Simulation summary

## AgIn₂LiTe₄ (space group I-4)
GGA-PBEsol results
remark: doubtful
orientationally averaged electronic relative permittivity εr,∞: 9.284

## Mo2S3Se (space group P3m1), -0.5% uniaxial strain along [1-100]
PBE+D3(BJ) results
volume: 18 A^3/atom

## C₂TaZr (space group R-3m), uniaxial strain ε = -1.2% along [0001]
GGA-PBEsol results
volume: 12 A^3/atom

## HfS₄Zr (space group C2/m)
PET-OMat-S+D3(BJ) (machine-learned potential) results
volume: 22 A^3/atom

## Co₂Fe₃ (space group C2/m)
GGA-PBE results
volume: 11 A^3/atom

## Li2PbMgP2O8 (space group P-3), -0.8% uniaxial strain along [11-20]
HSE06@PBE results
calculated bandgap energy: 6.4 eV

## cubic niobium nitride
r²SCAN results
DOS near EF (about ±0.4 eV): 0.453 states/eV per atom
arithmetic mean of the Voigt and Reuss shear moduli: 132.0 GPa
Young's modulus (Voigt–Reuss–Hill average): 348.8 GPa
single-crystal elastic constant C11: 492.6 GPa
single-crystal elastic constant C12: 320.5 GPa
single-crystal elastic constant C13: 159.6 GPa
observed: shear modulus = 165 GPa (Voigt average of elastic constants measured by neutron scattering), Young's modulus = 360 GPa (cubic, 298 K), C11 = 608 GPa (295 K, neutron scattering), C12 = 134 GPa (295 K, neutron scattering)

## ZB indium phosphide, (001) biaxial strain, ε = +2%
GGA-PBE results
strain-induced change in total energy: 5.340 meV per atom
average in-plane stress (σxx + σyy)/2 (tensile > 0): 1.595 GPa